Crystal	Space group	Case	Method	Result	experiment
Eu2STe	P4/mmm	-	HSEsol	largest spin moment on one atom 6.917 μB	-
lanthanum hexaboride	Pm-3m	using the YB<sub>6</sub> cell parameters	SevenNet-l3i5 (machine-learned potential)	shear modulus (Hill average) 91.19 GPa; Young's modulus (Hill average) 238.1 GPa; elastic constant C11 408.2 GPa; elastic constant C12 101.4 GPa; elastic constant C44 63.49 GPa; Poisson's ratio (Hill average) 0.305	unstrained LaB6 (Pm-3m): Young's modulus = 400 GPa, C11 = 474 GPa (single crystal, 200 K, ultrasonic), C12 = 18.2 GPa (single crystal, 300 K, sound velocity), C44 = 84 GPa (single crystal, 200 K, ultrasonic), Poisson's ratio = 0.2
Ni<sub>2</sub>Pd<sub>5</sub>Co<sub>3</sub>	P3m1	under an applied pressure of 5 GPa	DFT (PBE)	lattice constant a 2.663 Å; lattice constant c 21.18 Å; density 10.55 g/cm³; mean distance to the nearest neighbour 2.536 Å; shortest distance from Pd to its first shell of neighbours 2.584 Å; longest distance from Pd to its first shell of neighbours 2.825 Å	-
LaAu	Cmcm	-	MS2	density of states within about 0.2 eV of the Fermi level 0.720 states/eV per atom; mean Fermi velocity 4.444 10⁵ m/s	-
Mn<sub>2</sub>SeTe	P-6m2	(0001) plane strained biaxially by -2.4%	PET-OMat-S (machine-learned potential)	volume 20 Å³ per atom	-
AgBaLaTeO6	F-43m	-	SevenNet-l3i5 (machine-learned potential)	lowest optical phonon at the zone centre (negative if imaginary) -230.8 cm⁻¹	-
Ni3Sn2Sb2	C2/m	+2% biaxial strain in the (100) plane	optB88-vdW	volume 20 Å³ per atom	-
tetragonal CaTiO3	I4/mcm	-	MACE-MPA-0 (machine-learned potential)	formation energy -3.3 eV per atom	CaTiO3 (β): formation enthalpy = -1660.6 kJ/mol (298 K)
rock-salt lanthanum monoselenide	Fm-3m	-	MS2	volume 28 Å³ per atom	volume = 27.65 Å³/atom (diffraction)
lead zirconium oxide	Amm2	-	DFT-LDA	hole mass (harmonic mean over directions) 0.543 m_e	-
orthorhombic NbTaCu2S6	Pmc2_1, No. 26	[010] axis strained uniaxially by -0.8%	DFT (PBE)	longest distance from Ta to its first shell of neighbours 2.807 Å; mean transverse strain 0.184 %	-
SnHgNi<sub>2</sub>	P-6m2	-	DFT (PBEsol)	formation energy -0.1 eV per atom	-
CaCu5-type Co<sub>5</sub>Y	-	-	rev-vdW-DF2	magnetic moment 1.1 μB per atom	saturation moment per atom = 1.39 μB (CaCu5 type, 4.2 K)
RuHfSr<sub>2</sub>O<sub>6</sub>	I4/m	-	DFT-LDA	density of states within about 0.2 eV of the Fermi level 0.328 states/eV per atom; spin polarisation near the Fermi level -68.11 %; largest spin moment on one atom 1.361 μB	-
CdIn	P-6m2	-	rev-vdW-DF2	formation energy 0.0 eV per atom	-
Si<sub>2</sub>GeSn	P3m1	-	DFT (PBEsol)	density of states within about 0.2 eV of the Fermi level 0.066 states/eV per atom	-